First-principles data

formula & symmetry & system & functional & remark & result & experimental value \\
\hline
PbRuP2 & R3m & at 4 GPa & AM05 & - & density of states within about 0.2 eV of the Fermi level 0.658 states/eV per atom; mean Fermi velocity 4.449 10⁵ m/s & - \\
Ge4S2SeTe & I-4m2 & - & LDA & - & volume 21.0 Å³ per atom & - \\
Os4HgPb & P-6m2 & - & WC & - & density of states within about 0.2 eV of the Fermi level 1.531 states/eV per atom; spin polarisation near the Fermi level 1.81 %; largest spin moment on one atom 0.107 μB & - \\
zinc(II) sulfide & P63mc & - & GGA-PBEsol & - & volume 19.2 Å³ per atom & volume = 19.78 Å³/atom (16-layer polytype, diffraction) \\
In3Ga2AlSb6 & Cm & - & PET-MAD-S 1.6 (machine-learned potential) & - & elastic Debye temperature 220.4 K & - \\
Ti2IrPdSi4 & Pm & +3% biaxial strain in the (001) plane, other dimensions held & r²SCAN & - & density of states within about 0.2 eV of the Fermi level 0.529 states/eV per atom; mean in-plane stress, positive in tension 7.635 GPa & - \\
ordered InAs0.75Sb0.25 & Amm2 & -4.5% biaxial strain in the (001) plane & PBEsol+D3 & - & volume 28.5 Å³ per atom & - \\
epsilon-Fe2N-type tungsten hemicarbide & - & -1.5% biaxial strain in the (0001) plane & optB86b-vdW & - & density of states within about 0.2 eV of the Fermi level 0.602 states/eV per atom; energy relative to the unstrained cell 9.125 meV/atom; mean in-plane stress, positive in tension -7.411 GPa & - \\
BiInGa2O6 & P-3m1 & - & HSE & - & computed band gap 2.08 eV & - \\
RbCrPbO4 & Pnma & - & r²SCAN & - & largest spin moment on one atom 0.970 μB & - \\
ordered AlP0.25As0.25Sb0.5 & Cm & -1% biaxial strain in the (100) plane & GGA-PBEsol & doubtful & mean electron mass 0.13 electron masses & - \\
trigonal Te & P3121 & - & LDA & - & bulk modulus 45 GPa & bulk modulus = 23.02 GPa (hexagonal) \\